Simulation summary

Q: What does LDA give for a sheet of Hf2PSe2 in R-3m (2 layers)?
A: The computed band gap is 0.00 eV.

Task: estimate the r2SCAN result for Co₂WTi₃ in #123.
Answer: lattice constant a 3.043 Å, lattice constant c 9.035 Å, density 8.841 g/cm³, mean distance to the nearest neighbour 2.607 Å and mean distance from Ti to its 8 nearest neighbours 2.627 Å

Q: What does HSE06 give for the (11-20) surface of InAl2BAs4 in R3m (7.9 Å film)?
A: The ionization energy is 5.35 eV.

Task: estimate the r2SCAN result for Sb_{S} (site 1 of 3) in indium sulfide in #141 (1 out of 24) (remark: doubtful).
Answer: net spin moment of the cell 0.333 μB and largest spin moment on one atom 0.110 μB

Task: estimate the rMS-RPBEl result for Ru substituting for Ir in IrSb in P63/mmc (1 in 24).
Answer: density of states within about 0.4 eV of the Fermi level 0.486 states/eV per atom

Task: estimate the LDA result for Ga4AlP3As2 in F222.
Answer: computed band gap 1.31 eV

Measurements on Hf3N4 (I-43d) find a volume of 10.75 Å³/atom (diffraction).
Q: What does r2SCAN give for hafnium(IV) nitride in #12?
A: The volume is 13.1 Å³/atom.

Task: estimate the r2SCAN+SOC result for Bᵢ⁰ in CuZr₄C₂ in #63 (28 atoms per supercell, pure elements as reference) (remark: doubtful: it includes the strain energy of another functional's geometry).
Answer: defect formation energy 1.04 eV